Simulation summary

[r2SCAN meta-GGA] Sc2Cr3O12 (space group Pbcn): calculated band gap = 2.59 eV
[HSE06 hybrid DFT] O₃Sb₂ (space group No. 227): calculated band gap = 4.34 eV [experiment: band gap 4.2 eV (senarmontite)]
[r2SCAN meta-GGA] silver scandium telluride (AgScTe₄) (space group No. 14): calculated band gap = 0.00 eV
[DD-r²SCANH with spin-orbit coupling] potassium sodium gallium phosphide (K₂NaGaP₂) (space group No. 72): calculated band gap = 2.71 eV
[HSE06 hybrid DFT] CdGeLi₂O₄ (space group No. 121): calculated band gap = 3.93 eV
[HSE06 hybrid DFT] FNTi (space group No. 129): calculated band gap = 0.00 eV
[r2SCAN meta-GGA] potassium beryllium tin antimonide (K₂BeSnSb₂) (space group No. 160): calculated band gap = 1.21 eV
[HSE06 hybrid DFT] SnSO4 (space group Pnma): calculated band gap = 4.94 eV
[HSE06 hybrid DFT] AsClTe (space group No. 12): calculated band gap = 0.61 eV
[an optimally tuned hybrid] BeTiO3 (space group Cmcm): calculated band gap = 4.35 eV
[DD-r²SCANH with spin-orbit coupling] mercury aluminum telluride (HgAl₂Te₄) (space group No. 111): calculated band gap = 1.55 eV
[HSE06 hybrid DFT] Ba6CdSn3Nb2O18 (space group I4mm): calculated band gap = 3.47 eV
[HSE06 hybrid DFT] sodium thallium oxide (NaTlO₂) (space group No. 166): calculated band gap = 1.87 eV
[evGW0] Li2GeO3 (space group Cc): calculated band gap = 6.99 eV [experiment: Li2GeO3 (phase not stated): optical gap 6.0 eV (approximate value, photoluminescence)]
[HSE06 hybrid DFT] BeCO₃ (space group No. 40): calculated band gap = 7.82 eV
[r²SCAN+rVV10] Br₃Cl₃In₂Zr (space group No. 146): calculated band gap = 2.53 eV
[HSE06 hybrid DFT] cubic F₃MgRb: calculated band gap = 9.74 eV
[HSE06 hybrid DFT] aluminum rhenium oxide (AlReO₄) (space group No. 12): calculated band gap = 0.40 eV
[r2SCAN meta-GGA] AgO (space group P21/c): calculated band gap = 0.16 eV [experiment: band gap 1.0 eV (lower end of a quoted experimental range)]
[HSE06 hybrid DFT] radium gallium nitride (Ra₃Ga₂N₄) (space group No. 52): calculated band gap = 1.89 eV
[r²SCAN+rVV10] barium calcium lanthanum antimonide (Ba₂CaLaSb₃) (space group No. 158): calculated band gap = 0.75 eV
[HSE06 hybrid DFT] sodium indium aluminum telluride (NaInAl₂Te₄) (space group No. 97): calculated band gap = 2.29 eV
[r²SCAN+rVV10] C15 Pt₂Y: calculated band gap = 0.00 eV [experiment: band gap 0 eV (C15, a metal, no gap)]
[r2SCAN meta-GGA] CdMgSe₆Si₂ (space group No. 5): calculated band gap = 2.69 eV